compound	symmetry	case	theory	remark	result	measured
SrAgAl3Ga3	No. 99	under biaxial strain of -1% in the (100) plane	HSE	doubtful	average DOS within approximately ±0.2 eV of the Fermi level 0.234 states/eV per atom	-
Fe3Cu	No. 123	keeping the Fe3Ir lattice	GGA-PBEsol	-	average DOS within approximately ±0.2 eV of the Fermi level 0.809 states/eV per atom; Fermi-surface average of v_F 2.454 10⁵ m/s; spin polarization near the Fermi level -45.22 %; maximum local spin moment 2.585 Bohr magnetons	-
VPd2Au	No. 166	-	r²SCAN	-	average DOS within approximately ±0.2 eV of the Fermi level 0.863 states/eV per atom; Fermi-surface average of v_F 4.277 10⁵ m/s; energy relative to the P4/mmm phase 65.00 meV/atom	-
PtCu	Pm-3m	-	LDA	-	average DOS within approximately ±0.2 eV of the Fermi level 1.275 states/eV per atom; Fermi-surface average of v_F 2.894 10⁵ m/s	-
La5Ga4	No. 12	-	GGA-PBEsol	-	average DOS within approximately ±0.2 eV of the Fermi level 0.872 states/eV per atom	-
Ni3Te4	No. 166	at p = 5 GPa	GGA-PBEsol	-	average DOS within approximately ±0.2 eV of the Fermi level 0.660 states/eV per atom	-
Nd2CuO4	No. 139	-	N12	-	average DOS within approximately ±0.2 eV of the Fermi level 1.283 states/eV per atom; spin polarization near the Fermi level 93.57 %; maximum local spin moment 2.828 Bohr magnetons	ordered moment 1.3 μB (for Nd, 0.4 K, neutron diffraction)
CsCl-type IrAl	-	under biaxial strain of -0.75% in the (111) plane	GGA-PBEsol	-	average DOS within approximately ±0.2 eV of the Fermi level 0.306 states/eV per atom; E_strained − E_unstrained 2.300 meV/atom; average of the two in-plane principal stresses (tension taken as positive) -3.703 GPa	-
TiMo3	Immm	-	GGA-PBEsol	-	average DOS within approximately ±0.2 eV of the Fermi level 0.687 states/eV per atom	-
Sn3S2SeTe3	No. 146	-	r²SCAN	-	average DOS within approximately ±0.2 eV of the Fermi level 0.189 states/eV per atom	-
NbPbAs	No. 129	-	vdW-DF3-opt1	-	average DOS within approximately ±0.2 eV of the Fermi level 0.516 states/eV per atom	-
Rb2CuPo2	No. 72	under biaxial strain of +0.5% in the (001) plane	r²SCAN	-	average DOS within approximately ±0.2 eV of the Fermi level 0.904 states/eV per atom; E_strained − E_unstrained 0.168 meV/atom; average of the two in-plane principal stresses (tension taken as positive) 0.168 GPa	-
ZrNi2Si2	No. 139	(001) plane strained biaxially by +2%, remaining dimensions unchanged	r²SCAN	-	average DOS within approximately ±0.2 eV of the Fermi level 0.532 states/eV per atom; E_strained − E_unstrained 12.55 meV/atom; average of the two in-plane principal stresses (tension taken as positive) 7.108 GPa	-
SmMn2Sn2	No. 139	keeping the SmMn2Ge2 lattice	PBEsol+U	-	average DOS within approximately ±0.2 eV of the Fermi level 0.630 states/eV per atom; spin polarization near the Fermi level -14.82 %; maximum local spin moment 4.944 Bohr magnetons	-
Ta6PdPt	Pm-3	+1.6% uniaxial strain along [111]	r²SCAN	-	average DOS within approximately ±0.2 eV of the Fermi level 1.002 states/eV per atom; E_strained − E_unstrained 2.846 meV/atom; uniaxial tensile stress (negative in compression) 3.291 GPa	-
MoTiTe4	No. 10	keeping the HfTiTe4 lattice	r2SCAN+rVV10	-	average DOS within approximately ±0.2 eV of the Fermi level 0.357 states/eV per atom; spin polarization near the Fermi level 57.42 %; maximum local spin moment 2.017 Bohr magnetons	-
Ta2Si	No. 139	-	r²SCAN	-	average DOS within approximately ±0.2 eV of the Fermi level 0.458 states/eV per atom; Fermi-surface average of v_F 5.630 10⁵ m/s; G_Hill 100.3 GPa; Hill-averaged Young's modulus 258.7 GPa; stiffness matrix element C11 312.2 GPa; stiffness matrix element C12 153.9 GPa	-
MoPd6Au2	No. 12	-	HSE	-	average DOS within approximately ±0.2 eV of the Fermi level 0.579 states/eV per atom	-
SrAu4As4	No. 87	-	r²SCAN	-	average DOS within approximately ±0.2 eV of the Fermi level 0.221 states/eV per atom	-
NiSi	No. 12	-	r²SCAN	-	average DOS within approximately ±0.2 eV of the Fermi level 0.302 states/eV per atom	-
IrCuNi2Al4	No. 166	-	HSE	-	average DOS within approximately ±0.2 eV of the Fermi level 0.209 states/eV per atom	-
TaNbIr6	P-6m2	+4.5% biaxial strain in the (0001) plane	vdW-DF-C09	-	average DOS within approximately ±0.2 eV of the Fermi level 0.472 states/eV per atom	-
ZrRhPdAg	No. 47	keeping the ZrRhPdCu lattice	OFR2	-	average DOS within approximately ±0.2 eV of the Fermi level 0.195 states/eV per atom; Fermi-surface average of v_F 4.102 10⁵ m/s	-
Fe3Ir	No. 123	-	HSE	-	average DOS within approximately ±0.2 eV of the Fermi level 0.228 states/eV per atom; spin polarization near the Fermi level -22.14 %; maximum local spin moment 3.163 Bohr magnetons	-